compound & symmetry & system & theory & remark & result & measured \\
\hline
InGa4As5 & #8 & - & HSE06 & - & formation energy -0.44 eV per atom & - \\
As4SSe5 & #12 & - & r2SCAN & - & mean distance from the As site to its 6 nearest neighbours 2.738 Å & - \\
BaS6 & #15 & - & MACE-MPA-0 (machine-learned potential) & - & volume 29.3 Å³ per atom & - \\
Cd3Hg2S5 & #44 & - & PBEsol & - & computed band gap 0.27 eV & - \\
Pt5Ga3 & #55 & under uniaxial strain of -3% in the [001] direction & PET-MAD-S 1.6 (machine-learned potential) & - & energy relative to the unstrained cell 3.841 meV/atom; uniaxial stress, positive in tension -2.644 GPa & - \\
In4NP2Sb & P3m1 & P3m1 order with 10% unlike pairs & MS-PBEl & - & density of states within about 0.4 eV of the Fermi level 0.099 states/eV per atom & - \\
GaAl3P4 & #25 & biaxial ε_∥ = -1.5%, (100) plane & GAM & - & static dielectric constant 10.0 & - \\
C10H24P2O4 & #12 & under uniaxial strain of +1% in the [001] direction & rVV10 & - & energy relative to the unstrained cell 0.030 meV/atom; uniaxial stress, positive in tension 0.053 GPa & - \\
TiInCl6 & #148 & - & LDA & without LO-TO splitting & highest zone-center phonon frequency 294 cm⁻¹ & - \\
AgS2TaO7 & #63 & biaxial ε_∥ = +0.8%, (100) plane & rev-vdW-DF2 & - & volume 13.9 Å³ per atom & - \\
InGeSb & #160 & - & r2SCAN & - & formation energy 0.10 eV per atom & - \\
Co6SiSb & #123 & under uniaxial strain of -0.75% in the [001] direction & r2SCAN & - & net magnetic moment 0.73 μB per atom & - \\
cubic ZrO2 & Fm-3m & - & PBEsol & without LO-TO splitting & highest zone-center phonon frequency 566 cm⁻¹ & ZrO2 (monoclinic, P21/c): highest zone-centre phonon = 753 cm⁻¹ (powder, Raman spectroscopy) \\
K2Mg2SbBi & P21/m & - & HSE06 & - & density 3.853 g/cm³; mean distance to the nearest neighbour 3.172 Å & - \\
CrAg7 & I4/mmm & - & SevenNet-0 (machine-learned potential) & not the ground state & formation energy 0.12 eV per atom & - \\
LiScTe2 & #44 & - & PBEsol & - & computed band gap 0.31 eV & - \\
ErZrCo2 & #225 & (110) biaxial strain, ε_∥ = +3%, ε_⊥ = 0 & PBEsol & - & mean distance to the nearest neighbour 2.784 Å; shortest distance from Co to its first shell of neighbours 2.780 Å; longest distance from Co to its first shell of neighbours 2.853 Å & - \\
MgAl10O16 & #160 & under uniaxial strain of +1.6% in the [1-100] direction & PET-OMAD-S (machine-learned potential) & - & energy relative to the unstrained cell 2.201 meV/atom; uniaxial stress, positive in tension 4.742 GPa & - \\
TaTi2C & Cmmm & - & r2SCAN & - & density of states within about 0.2 eV of the Fermi level 0.692 states/eV per atom; mean Fermi velocity 2.716 10⁵ m/s & - \\
orthorhombic barium silicide & - & biaxial ε_∥ = -1.5%, (010) plane & PBEsol & - & hole mass (harmonic mean over directions) 0.444 m_e; energy relative to the unstrained cell 2.695 meV/atom; mean in-plane stress, positive in tension -1.050 GPa & - \\
Co3Ge & Cmcm & spins ferromagnetic & PBEsol & - & formation energy -0.17 eV per atom & - \\
Ta2Te3 & C2/m & +1% biaxial strain in the (001) plane & rev-vdW-DF2 & - & volume 26.7 Å³ per atom & unstrained Ta2Te3 (C2/m): volume = 25.83 Å³/atom (diffraction) \\
Au9Li & #47 & - & optPBE-vdW & - & volume 17.9 Å³ per atom & - \\
Al3PAs2 & #119 & - & LAK & doubtful & mean electron effective mass 0.35 electron masses & - \\
MgSn5O6 & #99 & under an applied pressure of 6 GPa & HSE06@PBE & - & computed smallest direct gap 1.964 eV & - \\
GaAlBAs3 & #8 & - & HSE06 & - & computed smallest direct gap 1.690 eV; hole mass (harmonic mean over directions) 0.204 m_e; shear modulus (Hill average) 60.78 GPa; Young's modulus (Hill average) 148.7 GPa; Poisson's ratio (Hill average) 0.223; Vickers hardness (empirical estimate) 9.177 GPa & - \\
V2Pt3S6Se4 & #156 & - & r2SCAN+D3(BJ) & - & net magnetic moment 0.15 μB per atom & - \\
NiAg8In5 & #38 & biaxial ε_∥ = -1.5%, (001) plane & r2SCAN & - & density of states within about 0.4 eV of the Fermi level 0.317 states/eV per atom; energy relative to the unstrained cell 3.700 meV/atom; mean in-plane stress, positive in tension -2.138 GPa & - \\
TiIrSi & #62 & - & PBEsol & - & density of states within about 0.4 eV of the Fermi level 0.641 states/eV per atom & - \\
Ba3ZnO4 & #167 & - & PBEsol & - & bulk modulus 79 GPa & - \\
ZnAl4As4S & #160 & biaxial ε_∥ = -2.4%, (0001) plane & GW (G₀W₀@r2SCAN) & - & computed smallest direct gap 2.474 eV & - \\
MgCd3S3Se & #42 & - & HSE06 & - & density 5.464 g/cm³; mean distance to the nearest neighbour 2.686 Å; lattice constant a 7.717 Å; lattice constant b 10.94 Å; lattice constant c 15.46 Å & - \\